Ag1 Hg1 Pd2 (I4/mmm, #139), spin-orbit: if heavy / Ziman's formula (on r²SCAN's electron-phonon coupling, with PBEsol's spin-orbit correction) / rise of the phonon-limited resistivity with temperature at 300 K in r2SCAN, with any correction for spin-orbit coupling 0.347 % per K
Ag2 Co1 Fe1 O4 (R-3m, #166), gap: HSE06, wavelength: 193, thickness: 500 / r²SCAN+U with independent particles and HSE06's gap, at long wavelengths / long-wave refractive index by independent particles 2.61 / long-wave birefringence by independent particles 0.130
Cu1 La1 Se1 Te1 (P2₁/c, #14) / strained cells' stresses (r²SCAN+rVV10) / longitudinal modulus, as AMSET was given it 104 GPa
Cu1 Hf3 K1 Ni2 Sb2 Sn2 (R3m, #160), temperature: 300 / Boltzmann equation in PET-MAD, on a structure that the potential relaxed and DFT didn't / share of the lattice thermal conductivity that is tunnelling between modes at 300 K by the Boltzmann equation in a learned potential 3.60 % / share of the heat-carrying phonons' scattering that is by four-phonon collisions at 300 K by the Boltzmann equation in a learned potential 7.0 % / free path beyond which half of the heat is carried at 300 K by the Boltzmann equation in a learned potential 29.1 nm / lattice thermal conductivity along a at 300 K by the Boltzmann equation in a learned potential 3.90 W/(m K) / lattice thermal conductivity along b at 300 K by the Boltzmann equation in a learned potential 3.90 W/(m K) / lattice thermal conductivity along c at 300 K by the Boltzmann equation in a learned potential 0.57 W/(m K)
Li2 Nb1 O4 Ta1 (Pmma, #51) / r²SCAN / net magnetic moment 0.00 μB/atom
F6 Ga1 Mo1 (R-3, #148), temperature: 300 / r²SCAN+U+rVV10 / share of the heat-carrying phonons' scattering that is by four-phonon collisions at 300 K by the Boltzmann equation in r2SCAN+U 8.2 % / free path beyond which half of the heat is carried at 300 K by the Boltzmann equation in r2SCAN+U 34.3 nm
half-Heusler HfCoSb (210) surface (F-43m, #216), no spin / r²SCAN / surface energy 2.14 J/m2
Ca2 H6 Sr1 (P-3m1, #164) / QSGW with the vertex / band gap by QSGW with the vertex 2.60 eV / least direct gap by QSGW with the vertex 5.28 eV
Mg1 N1 Na3 (P4/nmm, #129) / r²SCAN / shear modulus 13 GPa / Young's modulus 31 GPa
HfGeO4 (I41/amd) / HSE06 / calculated band gap 6.26 eV
Hf3Be2C4 (Pnnm), (101) surface / r²SCAN / surface energy 2.30 J/m2
Ba3 Ge2 N6 Sr2 (C2/c, #15) / Meep, on r²SCAN with the gap of HSE06 / wire-grid extinction ratio at 193 nm 40.6 dB / wire-grid transmittance at 193 nm 26 %
Be2 Zr1 (P6/mmm, #191), compare: mixture / RPBE / volume in RPBE 13.89 Å³ per atom / formation energy in RPBE -0.175 eV per atom
Cr2 Ni1 O6 Pt1 (01-12) surface (R3, #146) / r²SCAN+U (remark: may be polar) / surface energy 1.66 J/m2
Nd(OH)3 (P63/m) / HSE06 (remark: 4f levels left out) / calculated band gap 5.46 eV
G-phase MnAl₁₂ (310) surface / r²SCAN / surface energy 1.16 J/m2
Zn₂SiO₄-II, temperature: 300 / r²SCAN / lattice thermal conductivity in its best direction at 300 K by the Boltzmann equation in r2SCAN 11.00 W/(m K) / mean lattice thermal conductivity with one isotope of each element at 300 K by the Boltzmann equation in r2SCAN 10.73 W/(m K) / share of the heat-carrying phonons' scattering that is by four-phonon collisions at 300 K by the Boltzmann equation in r2SCAN 6.5 % / free path beyond which half of the heat is carried at 300 K by the Boltzmann equation in r2SCAN 80.8 nm / lattice thermal conductivity along a at 300 K by the Boltzmann equation in r2SCAN 10.21 W/(m K) / lattice thermal conductivity along b at 300 K by the Boltzmann equation in r2SCAN 10.21 W/(m K)
Ag2CdSiTe4 (I-42m), temperature: 300, bands: hse06, carriers: holes, doping: 19 / strained cells' stresses (r²SCAN+rVV10) / longitudinal modulus, as AMSET was given it 66 GPa
Au1 In1 Mg2 (P4/mmm, #123) / r²SCAN / density 7.42 g/cm³ / energy above competing phases 23 meV/atom / cohesive energy 2.69 eV/atom / states at Fermi level 0.33 per eV per atom
B1 Be2 Cu1 S4 (Pnma, #62) / a fit to the RPA's screening (on r²SCAN's bands) / inverse range of the screening 1.34 Å⁻¹
C2 Mg1 Re1 (P6₃/mmc, #194), wavelength: 633, thickness: 10 / r²SCAN / contrast of the reflectance between polarisations at 633 nm 10 points
Co5 Ge1 Mn6 (132) surface (Cmmm, #65) / r²SCAN / work function 4.36 eV
Ta2NbB2 (Cmmm), (131) surface / r²SCAN / work function 4.01 eV
Bi1 Hf2 O7 Pr1 (Ima2, #46) / r²SCAN (remark: 4f moments left out) / net magnetic moment 0.00 μB/atom
Hg3 O6 V2 (C2/m, #12) / an optimally tuned hybrid with spin-orbit coupling / calculated band gap 2.56 eV
Lu1 Ni1 Si3 (Cmmm, #65) / r²SCAN / net magnetic moment 0.00 μB/atom
Au1 Cl6 Na1 Sn2 (Pa-3, #205) / r²SCAN / volume 29.9 Å³/atom
O4 Sb2 Zn1 (P2₁/c, #14) / r²SCAN+rVV10 / shear modulus 17 GPa / Young's modulus 45 GPa
Sn7Sb2Te2 (R-3m), (0001) surface / PBEsol / surface energy 0.38 J/m2
F2 V1 (Pmmn, #59) / r²SCAN+U+rVV10 / volume 12.0 Å³/atom; vs measured: F2 V1 (P42/mnm): volume = 12.44 Å³/atom (diffraction)
CuAl2 (Immm) / r²SCAN / bulk modulus 112 GPa; vs measured: CuAl2 (I4/mcm): bulk modulus = 117 GPa (powder, equation of state fit)
O2 Sb2 Sr5 (310) surface (Ima2, #46) / r²SCAN+rVV10 / surface energy 0.82 J/m2